First-principles data

hexagonal LuLaO<sub>3</sub> (space group P-6m2, #187) / PET-OMat-S (machine-learned potential) / elastic constant C<sub>44</sub> 19.17 GPa / ν<sub>H</sub> 0.359 / polycrystalline P-wave velocity 4.941 km/s / polycrystalline shear wave velocity 2.314 km/s / Debye temperature Θ<sub>D</sub> from the average sound velocity 285.7 K
CuPt-ordered InGaAs2 (space group R3m) / PET-OMAD-S (machine-learned potential) / elastic constant C<sub>44</sub> 25.12 GPa / ν<sub>H</sub> 0.284 / empirically predicted hardness H<sub>V</sub> 4.353 GPa / polycrystalline P-wave velocity 4.193 km/s / polycrystalline shear wave velocity 2.302 km/s / Debye temperature Θ<sub>D</sub> from the average sound velocity 259.5 K
AlAs / DFT-PBEsol / elastic constant C<sub>44</sub> 51.33 GPa / ν<sub>H</sub> 0.269 / empirically predicted hardness H<sub>V</sub> 5.977 GPa / polycrystalline P-wave velocity 5.819 km/s / polycrystalline shear wave velocity 3.273 km/s / Debye temperature Θ<sub>D</sub> from the average sound velocity 381.8 K [measured: C44 = 59.9 GPa (zinc blende, 77 K), Poisson's ratio = 0.3 (zincblende), Vickers hardness = 5 GPa (zincblende), longitudinal speed of sound = 5.7 km/s (approximate, derived from GaAs/AlAs superlattice line frequencies with elastic model, along growth axis, Raman folded acoustic phonons), Debye temperature = 417 K (cubic, 300 K)]
TiWRuC (space group P63mc) / PET-OMat-S (machine-learned potential) / elastic constant C<sub>44</sub> 72.51 GPa / ν<sub>H</sub> 0.311 / polycrystalline P-wave velocity 5.873 km/s / polycrystalline shear wave velocity 3.075 km/s / Debye temperature Θ<sub>D</sub> from the average sound velocity 436.9 K
KSbO3 (space group R-3) / PET-OMAD-S (machine-learned potential) / elastic constant C<sub>44</sub> 22.18 GPa / ν<sub>H</sub> 0.295 / polycrystalline P-wave velocity 4.977 km/s / polycrystalline shear wave velocity 2.685 km/s / Debye temperature Θ<sub>D</sub> from the average sound velocity 358.1 K
tetragonal IrLaSi<sub>3</sub> (space group I4mm, #107) / PET-OMAD-S (machine-learned potential) / elastic constant C<sub>44</sub> 62.82 GPa / ν<sub>H</sub> 0.308 / polycrystalline P-wave velocity 4.997 km/s / polycrystalline shear wave velocity 2.630 km/s / Debye temperature Θ<sub>D</sub> from the average sound velocity 336.2 K [measured: Debye temperature = 385 K (BaNiSn3-type tetragonal, ceramic, calorimetric, low-temperature heat capacity fit)]
tetragonal NbTaMoC<sub>3</sub> (space group I4mm, #107) / MACE-MPA-0 (machine-learned potential) / elastic constant C<sub>44</sub> 149.8 GPa / ν<sub>H</sub> 0.275 / polycrystalline P-wave velocity 7.669 km/s / polycrystalline shear wave velocity 4.274 km/s / Debye temperature Θ<sub>D</sub> from the average sound velocity 634.9 K
Sn2GeSi (space group P-4m2), +3% uniaxial strain along [001] / DFT-PBEsol / elastic constant C<sub>44</sub> 38.58 GPa / strain-induced change in total energy 5.044 meV/atom / ν<sub>H</sub> 0.251 / polycrystalline P-wave velocity 4.372 km/s / polycrystalline shear wave velocity 2.519 km/s / Debye temperature Θ<sub>D</sub> from the average sound velocity 274.2 K
cubic Na (space group Im-3m, #229) / AM05 / elastic constant C<sub>44</sub> 6.17 GPa / direction-averaged Drude plasma frequency 5.952 eV / direction-averaged ρλ 14.23 10⁻¹⁶ Ω m² / ν<sub>H</sub> 0.336 [measured: C44 = 4.2 GPa (cubic, single crystal, 298 K, adiabatic), plasma energy = 5.7 eV (by fitting optical data), Poisson's ratio = 0.34 (bcc, 298 K, annealed)]
trigonal Hg<sub>2</sub>SSe (space group P3m1, #156) / DFT (LDA) / elastic constant C<sub>44</sub> 12.46 GPa / ν<sub>H</sub> 0.388 / polycrystalline P-wave velocity 3.170 km/s / polycrystalline shear wave velocity 1.358 km/s / Debye temperature Θ<sub>D</sub> from the average sound velocity 153.7 K
hexagonal Zr<sub>3</sub>MoN<sub>4</sub> (space group P-6m2, #187) / PET-OMAD-S (machine-learned potential) / elastic constant C<sub>44</sub> 121.9 GPa / ν<sub>H</sub> 0.289 / polycrystalline P-wave velocity 7.302 km/s / polycrystalline shear wave velocity 3.976 km/s / Debye temperature Θ<sub>D</sub> from the average sound velocity 590.5 K
B2 PdCu (space group Pm-3m) / DFT-r2SCAN / elastic constant C<sub>44</sub> 96.29 GPa / direction-averaged Drude plasma frequency 5.981 eV / direction-averaged ρλ 9.780 10⁻¹⁶ Ω m² / ν<sub>H</sub> 0.367
tetragonal Cd<sub>2</sub>MgTe<sub>3</sub> (space group I-4m2, #119) / PET-OMAD-S (machine-learned potential) / elastic constant C<sub>44</sub> 16.56 GPa / ν<sub>H</sub> 0.360 / polycrystalline P-wave velocity 3.242 km/s / polycrystalline shear wave velocity 1.517 km/s / Debye temperature Θ<sub>D</sub> from the average sound velocity 157.1 K
tetragonal AgPt (space group P4/mmm, #123) / PET-MAD-S 1.6 (machine-learned potential) / elastic constant C<sub>44</sub> 48.31 GPa / ν<sub>H</sub> 0.387 / polycrystalline P-wave velocity 3.585 km/s / polycrystalline shear wave velocity 1.540 km/s / Debye temperature Θ<sub>D</sub> from the average sound velocity 204.8 K
hexagonal V<sub>2</sub>TaN<sub>3</sub> (space group P-6m2, #187) / DFT-PBEsol / elastic constant C<sub>44</sub> 261.5 GPa / ν<sub>H</sub> 0.203 / polycrystalline P-wave velocity 8.451 km/s / polycrystalline shear wave velocity 5.157 km/s / Debye temperature Θ<sub>D</sub> from the average sound velocity 809.7 K
CaMg2Sb2 (space group P-3m1) / PET-OMAD-S (machine-learned potential) / elastic constant C<sub>44</sub> 28.77 GPa / ν<sub>H</sub> 0.227 / polycrystalline P-wave velocity 4.345 km/s / polycrystalline shear wave velocity 2.582 km/s / Debye temperature Θ<sub>D</sub> from the average sound velocity 281.3 K [measured: longitudinal speed of sound = 4.33 km/s (polycrystal), transverse speed of sound = 2.716 km/s (polycrystal)]